1. BeO (P42/mnm), +3% uniaxial strain along [100]: HSE06+BSE binding energy of the lowest direct exciton 0.699 eV, energy of the lowest bright exciton 8.353 eV, refractive index at 589 nm with excitons 1.756 [measured: unstrained BeO (P63mc): refractive index 1.71 (average index); unstrained BeO (wurtzite, P63mc): exciton binding energy 175 meV]
2. Au2ZnSiTe4 (I-42m, tetragonal): BLYP+D3(BJ)-ATM formation energy 0.0 eV/atom
3. V2In (I4/mmm, tetragonal): N12 density of states within about 0.2 eV of the Fermi level 0.732 states/eV per atom, mean Fermi velocity 3.376 10⁵ m/s
4. Xe (P63/mmc), at 1.5 GPa: vdW-DF3-opt1 lowest optical phonon at the zone centre (negative if imaginary) 34.40 cm⁻¹
5. Sc2ZrZn (P4/mmm, tetragonal): BLYP (remark: doubtful: it includes the strain energy of another functional's geometry) formation energy -0.2 eV/atom
6. Ca3NBi (P63/mmc, hexagonal): PBEsol volume 24 Å³/atom [measured: Ca3NBi (Pm-3m): volume 23.36 Å³/atom (diffraction)]
7. ZnHg4S2Te3 (R3m): Stillinger-Weber (force field) (remark: without LO-TO splitting) highest zone-center phonon 392 cm-1
8. Hf2MnPd (Fm-3m, cubic): vdW-DF-cx density of states within about 0.2 eV of the Fermi level 0.840 states/eV per atom, mean Fermi velocity 3.673 10⁵ m/s
9. Hf3Mo (Immm, orthorhombic): PET-MAD-S 1.6 (machine-learned potential) lowest optical phonon at the zone centre (negative if imaginary) 86.91 cm⁻¹
10. PdSbSe (Pmn21, orthorhombic): PET-MAD-S 1.6 (machine-learned potential) volume 23 Å³/atom [measured: PdSbSe (P213): volume 21.08 Å³/atom (diffraction)]
11. YScPt4Al2 (P-6m2): v2-sregTM calculated band gap 0.0 eV
12. V2Pd (P4/nmm, tetragonal), at 2 gigapascals: PET-OMat-S (machine-learned potential) lowest optical phonon at the zone centre (negative if imaginary) 85.55 cm⁻¹